ordered Sn0.5Ge0.5S0.5Te0.5 in P4mm
functional: PET-OMat-S (machine-learned potential)
volume: 28.1 Å³/atom

Pd2Cu2InSnBi2 in P3m1, 2 + 2 superlattice
functional: r2SCAN meta-GGA
volume: 20.7 Å³/atom

wurtzite GaN in P63mc
functional: PET-OMat-S (machine-learned potential)
volume: 11.8 Å³/atom
expt.: volume 11.52 Å³/atom (diffraction)

Cu4S4Ti in I-42m
functional: DFT (PBE)
volume: 17.7 Å³/atom

AlP4Sb3 in Pmm2
functional: DFT (PBE)
volume: 22.7 Å³/atom

ordered Ta0.5Nb0.5C in Pmm2
functional: DFT (PBEsol)
volume: 11.3 Å³/atom

In2AlSb3 in P3m1
functional: PET-OMat-S (machine-learned potential)
volume: 34.3 Å³/atom

ordered InP0.5Sb0.25As0.25 in P-4m2, SL with (m, n) = (1, 1)
functional: PET-OMat-S (machine-learned potential)
volume: 29.6 Å³/atom

CoCu in P4/mmm, 1 + 1 superlattice
functional: DFT (PBE)
volume: 11.5 Å³/atom

AgAuBa2Bi2 in P-6m2, SL with (m, n) = (1, 1)
functional: PET-OMAD-S (machine-learned potential)
volume: 32.0 Å³/atom

AgCoCu2 in I4/mmm
functional: SevenNet-0 (machine-learned potential)
remark: not the ground state; doubtful: it relaxed to a cell whose proportions differ from the given one's by over 8%
volume: 13.4 Å³/atom

GaAlAsSb in R3m
functional: PET-OMAD-S (machine-learned potential)
volume: 25.6 Å³/atom

CNTaZr in P4/mmm
functional: MACE-MPA-0 (machine-learned potential)
volume: 11.6 Å³/atom

Mg6SSe5 in Cm
functional: PET-OMat-S (machine-learned potential)
volume: 26.3 Å³/atom

Mg3Sn3S4Se2 in P2/m, 1 + 1 superlattice
functional: DFT (PBE)
volume: 22.7 Å³/atom

TiW2VC2 in Pm
functional: optB88-vdW
volume: 12.2 Å³/atom

AsIn4N2Sb in Pmm2, SL with (m, n) = (1, 1)
functional: DFT (PBEsol)
volume: 22.3 Å³/atom

NbW in Pm-3m, SL with (m, n) = (1, 1)
functional: MACE-MPA-0 (machine-learned potential)
volume: 17.1 Å³/atom

AlGaOSi in P3m1
functional: MACE-MPA-0 (machine-learned potential)
volume: 18.5 Å³/atom

ordered TiTa0.5Nb0.5SiGe in Pmm2, SL with (m, n) = (1, 1)
functional: PET-OMat-S (machine-learned potential)
volume: 16.1 Å³/atom

CuIr in P4/mmm, SL with (m, n) = (3, 3)
functional: DFT (PBE)
volume: 13.3 Å³/atom

ordered PdSi0.5Ge0.5 in Pmc21, SL with (m, n) = (1, 1)
functional: DFT (PBE)
volume: 15.8 Å³/atom

A-type O3Sc2
functional: PET-MAD-S 1.6 (machine-learned potential)
volume: 11.0 Å³/atom
expt.: O3Sc2 (Ia-3): volume 11.80 Å³/atom (diffraction)

ordered InAs0.25P0.25Sb0.5 in P-42m, SL with (m, n) = (1, 1)
functional: PET-MAD-S 1.6 (machine-learned potential)
volume: 30.8 Å³/atom

As2Ga3Sb in P3m1
functional: DFT (PBE)
volume: 25.8 Å³/atom

ordered Al0.25In0.25Ga0.5Sb0.25As0.75 in R3m, SL with (m, n) = (2, 2)
functional: DFT (PBE)
volume: 26.8 Å³/atom

As2MoTa in P21/m
functional: PET-MAD-S 1.6 (machine-learned potential)
volume: 17.1 Å³/atom

ordered In0.5Ga0.5As0.5P0.5 in P-4m2, SL with (m, n) = (4, 4)
functional: PET-OMAD-S (machine-learned potential)
volume: 24.0 Å³/atom

BaSrMg4Bi4 in P-3m1, 1 + 1 superlattice
functional: MACE-MPA-0 (machine-learned potential)
volume: 33.6 Å³/atom

AlGa4InP6 in P3m1, SL with (m, n) = (1, 1)
functional: GFN1-xTB (tight binding)
volume: 22.7 Å³/atom

AlBP4Sc2 in Pm
functional: DFT (PBE)
volume: 19.6 Å³/atom

PtYZn in I4mm
functional: DFT (PBEsol)
volume: 18.5 Å³/atom